Computed values

Within optB86b-vdW, CoAlGe [P4/nmm] (remark: doubtful: it includes the strain energy of another functional's geometry) is found to have a formation enthalpy of -0.34 eV atom⁻¹. Within PBEsol, orthorhombic KInSe [Cmcm] is found to have a formation enthalpy of -0.78 eV atom⁻¹. BaZrO3 [Imma] was studied in PBEsol, where its formation enthalpy equals -3.43 eV atom⁻¹. When BaZrO3 (Pm-3m) is measured, the formation enthalpy is -1780 kJ/mol, or -3.689 eV/atom (298 K, Barin's thermochemical tables). cubic NH₄At [P-43m] was studied in r2SCAN+D3(BJ), where its formation enthalpy equals -0.50 eV atom⁻¹. Within HSE06, monoclinic CaSn₂Se₃ [C2/m] (remark: doubtful: it includes the strain energy of another functional's geometry) is found to have a formation enthalpy of -0.98 eV atom⁻¹. Within PBEsol, Cd4As3P5 [P1] is found to have a formation enthalpy of -0.06 eV atom⁻¹. Within r2SCAN, MgHg3SeTe3 [Pmm2] is found to have a formation enthalpy of -0.48 eV atom⁻¹. orthorhombic ordered Ta₀.₆Nb₀.₄C [Immm] was studied in r2SCAN, where its formation enthalpy equals -0.73 eV atom⁻¹. Within PBEsol, rhombohedral Cs₂K₃CuBi₂ [R3m] is found to have a formation enthalpy of -0.31 eV atom⁻¹. orthorhombic MoPt₂ [Immm] was studied in PET-MAD-S 1.6 (machine-learned potential), where its formation enthalpy equals -0.38 eV atom⁻¹. Within r2SCAN+D3(BJ), monoclinic ordered Hf₀.₂₅Zr₀.₇₅S₂ [P2/m] is found to have a formation enthalpy of -1.88 eV atom⁻¹. Within PBEsol, VRu2Si [P42/mmc] is found to have a formation enthalpy of -0.53 eV atom⁻¹. monoclinic Y₅ScAs₃Te₃ [Cm] was studied in r2SCAN, where its formation enthalpy equals -1.73 eV atom⁻¹. monoclinic La₂CoGe₂ [C2/m] was studied in PET-OMat-S (machine-learned potential), where its formation enthalpy equals -0.67 eV atom⁻¹. ScSe [P-6m2] was studied in PET-MAD-S 1.6 (machine-learned potential), where its formation enthalpy equals -1.82 eV atom⁻¹. C14 Laves phase KAg₂ was studied in PET-MAD-S 1.6 (machine-learned potential), where its formation enthalpy equals 0.01 eV atom⁻¹.